DFT results

As measured, AgCl (Fm-3m) has a Young's modulus of 20 GPa. As measured, AgCl (rocksalt, Fm-3m) has a shear modulus of 8.1 GPa.
Task: estimate the PBEsol result for AgCl in P63mc.
Answer: shear modulus (Hill average) 2.16 GPa, Young's modulus (Hill average) 6.37 GPa, elastic constant C11 45.41 GPa, elastic constant C12 40.97 GPa and elastic constant C13 36.54 GPa

Q: What does PBE give for Zn2SSe in P3m1?
A: The shear modulus (Hill average) is 29.27 GPa, the Young's modulus (Hill average) is 75.96 GPa, the elastic constant C11 is 104.1 GPa, the elastic constant C12 is 46.32 GPa and the elastic constant C13 is 34.69 GPa.

Task: estimate the optB88-vdW result for orthorhombic GeS in Pnma.
Answer: shear modulus (Hill average) 20.61 GPa, Young's modulus (Hill average) 50.52 GPa and Poisson's ratio (Hill average) 0.225

Q: What does PBEsol give for Zn$_{6}$S$_{5}$Se in P$\bar{4}$m2?
A: The shear modulus (Hill average) is 33.58 GPa, the Young's modulus (Hill average) is 87.87 GPa, the elastic constant C11 is 130.5 GPa, the elastic constant C12 is 36.38 GPa and the elastic constant C13 is 62.60 GPa.

Q: What does PET-MAD-S 1.6 (machine-learned potential) give for Mg$_{5}$S$_{4}$Se in R3m?
A: The shear modulus (Hill average) is 19.88 GPa, the Young's modulus (Hill average) is 53.27 GPa, the elastic constant C11 is 84.78 GPa, the elastic constant C12 is 45.54 GPa, the elastic constant C13 is 36.32 GPa and the elastic constant C33 is 92.55 GPa.

As measured, GaSb (F-43m) has a shear modulus of 34.2 GPa (isotropic average of measured elastic constants), a Young's modulus of 76 GPa (cubic, 298 K), a C11 of 88.4 GPa (cubic, single crystal), a C12 of 40.4 GPa (single crystal, 298 K, adiabatic) and a C44 of 43.3 GPa (single crystal, 298 K, adiabatic).
Q: What does r2SCAN give for cubic GaSb?
A: The shear modulus (Hill average) is 31.86 GPa, the Young's modulus (Hill average) is 79.32 GPa, the elastic constant C11 is 83.13 GPa, the elastic constant C12 is 36.22 GPa and the elastic constant C44 is 39.10 GPa.

Task: estimate the PET-OMAD-S (machine-learned potential) result for TaCu$_{3}$Se$_{4}$ in P$\bar{4}$3m.
Answer: shear modulus (Hill average) 21.48 GPa, Young's modulus (Hill average) 53.63 GPa, elastic constant C11 73.33 GPa, elastic constant C12 16.59 GPa, elastic constant C44 17.81 GPa and Poisson's ratio (Hill average) 0.248

Q: What does SevenNet-0 (machine-learned potential) give for TiZnO$_{3}$ in R$\bar{3}$c?
A: The shear modulus (Hill average) is 83.98 GPa, the Young's modulus (Hill average) is 221.1 GPa, the elastic constant C11 is 365.8 GPa, the elastic constant C12 is 186.0 GPa, the elastic constant C13 is 130.0 GPa and the elastic constant C33 is 244.8 GPa.

Task: estimate the MACE-MPA-0 (machine-learned potential) result for SnHfZr$_{2}$Te$_{8}$ in P2/m.
Answer: shear modulus (Hill average) 7.75 GPa and Young's modulus (Hill average) 18.54 GPa

Q: What does PET-OMat-S (machine-learned potential) give for AlGa$_{4}$P$_{5}$ in I$\bar{4}$?
A: The shear modulus (Hill average) is 49.40 GPa, the Young's modulus (Hill average) is 121.9 GPa, the elastic constant C11 is 132.8 GPa, the elastic constant C12 is 43.07 GPa, the elastic constant C13 is 53.13 GPa and the elastic constant C33 is 122.8 GPa.

Q: What does PET-OMat-S (machine-learned potential) give for Ni$_{3}$PdGeSi$_{3}$ in Pm?
A: The shear modulus (Hill average) is 56.48 GPa, the Young's modulus (Hill average) is 150.4 GPa, the Poisson's ratio (Hill average) is 0.332, the longitudinal speed of sound in a polycrystal is 5.707 km/s, the transverse speed of sound in a polycrystal is 2.865 km/s and the elastic Debye temperature is 404.2 K.

Task: estimate the PET-OMat-S (machine-learned potential) result for Ni$_{2}$TiZrSi$_{4}$ in Pm.
Answer: shear modulus (Hill average) 66.39 GPa and Young's modulus (Hill average) 173.5 GPa

Q: What does PBEsol give for Cs2TaNbO6 in Pmm2?
A: The shear modulus (Hill average) is 31.98 GPa, the Young's modulus (Hill average) is 83.31 GPa, the Poisson's ratio (Hill average) is 0.303, the longitudinal speed of sound in a polycrystal is 4.353 km/s and the transverse speed of sound in a polycrystal is 2.316 km/s.

Q: What does MACE-MPA-0 (machine-learned potential) give for MnFePtNi in Pmmm?
A: The shear modulus (Hill average) is 89.67 GPa, the Young's modulus (Hill average) is 231.2 GPa, the Poisson's ratio (Hill average) is 0.289, the longitudinal speed of sound in a polycrystal is 5.119 km/s, the transverse speed of sound in a polycrystal is 2.787 km/s and the elastic Debye temperature is 392.6 K.

In experiments on ZnTe (F-43m), the shear modulus is 23.5 GPa, the Young's modulus is 61.1 GPa and the longitudinal speed of sound is 3.8 km/s (298 K). In experiments on ZnTe (cubic, F-43m), the Debye temperature is 225 K (single crystal).
Task: estimate the PBEsol result for ZnTe in P6422.
Answer: shear modulus (Hill average) 29.02 GPa, Young's modulus (Hill average) 74.11 GPa, longitudinal speed of sound in a polycrystal 3.841 km/s, transverse speed of sound in a polycrystal 2.134 km/s and elastic Debye temperature 241.6 K

When unstrained AlCu (body-centred orthorhombic) is measured, the Young's modulus is 138 GPa.
Task: estimate the PET-MAD-S 1.6 (machine-learned potential) result for AlCu in Pm$\bar{3}$m (on the lattice of NiAl).
Answer: shear modulus (Hill average) 53.66 GPa, Young's modulus (Hill average) 146.9 GPa, elastic constant C11 207.8 GPa, elastic constant C12 175.7 GPa and elastic constant C44 113.1 GPa

Task: estimate the PET-MAD-S 1.6 (machine-learned potential) result for LiSc in Pm-3m.
Answer: shear modulus (Hill average) 22.28 GPa, Young's modulus (Hill average) 58.94 GPa, elastic constant C11 74.10 GPa, elastic constant C12 46.02 GPa, elastic constant C44 30.37 GPa and Poisson's ratio (Hill average) 0.323

Task: estimate the PET-OMat-S (machine-learned potential) result for Mn3Co6Al2Sb in P-3m1.
Answer: shear modulus (Hill average) 100.0 GPa, Young's modulus (Hill average) 255.2 GPa, elastic constant C11 344.6 GPa, elastic constant C12 120.3 GPa, elastic constant C13 104.7 GPa and elastic constant C33 357.5 GPa

Q: What does PET-OMat-S (machine-learned potential) give for NiCuAl2 in Imm2?
A: The shear modulus (Hill average) is 74.33 GPa, the Young's modulus (Hill average) is 184.6 GPa, the Poisson's ratio (Hill average) is 0.242, the longitudinal speed of sound in a polycrystal is 6.224 km/s, the transverse speed of sound in a polycrystal is 3.632 km/s and the elastic Debye temperature is 510.3 K.

Q: What does MEAM (force field) give for Co$_{9}$Fe$_{2}$Mn in P4/mmm?
A: The shear modulus (Hill average) is 79.61 GPa, the Young's modulus (Hill average) is 211.3 GPa, the elastic constant C11 is 271.0 GPa, the elastic constant C12 is 173.2 GPa, the elastic constant C13 is 169.5 GPa and the elastic constant C33 is 270.2 GPa.

Q: What does PBE give for GaIn$_{2}$PSb$_{2}$ in P3m1 (on the lattice of In2GaAsSb2)?
A: The shear modulus (Hill average) is 23.42 GPa, the Young's modulus (Hill average) is 58.07 GPa, the elastic constant C11 is 70.26 GPa, the elastic constant C12 is 22.49 GPa, the elastic constant C13 is 17.23 GPa and the elastic constant C33 is 80.34 GPa.

Task: estimate the PET-OMAD-S (machine-learned potential) result for CsInSeTe in Fmmm.
Answer: shear modulus (Hill average) 10.90 GPa, Young's modulus (Hill average) 27.27 GPa, Poisson's ratio (Hill average) 0.251, longitudinal speed of sound in a polycrystal 2.472 km/s, transverse speed of sound in a polycrystal 1.426 km/s and elastic Debye temperature 143.8 K

Q: What does PET-MAD-S 1.6 (machine-learned potential) give for MoWTi2Si4 in Pm, no. 6 (remark: doubtful: it relaxed to a cell whose proportions differ from the given one's by over 8%)?
A: The shear modulus (Hill average) is 101.7 GPa and the Young's modulus (Hill average) is 257.4 GPa.

Task: estimate the SevenNet-l3i5 (machine-learned potential) result for Zr4CdSnC2 in P-6m2.
Answer: shear modulus (Hill average) 48.33 GPa, Young's modulus (Hill average) 125.8 GPa, elastic constant C11 181.8 GPa, elastic constant C12 79.82 GPa, elastic constant C13 67.08 GPa and elastic constant C33 162.4 GPa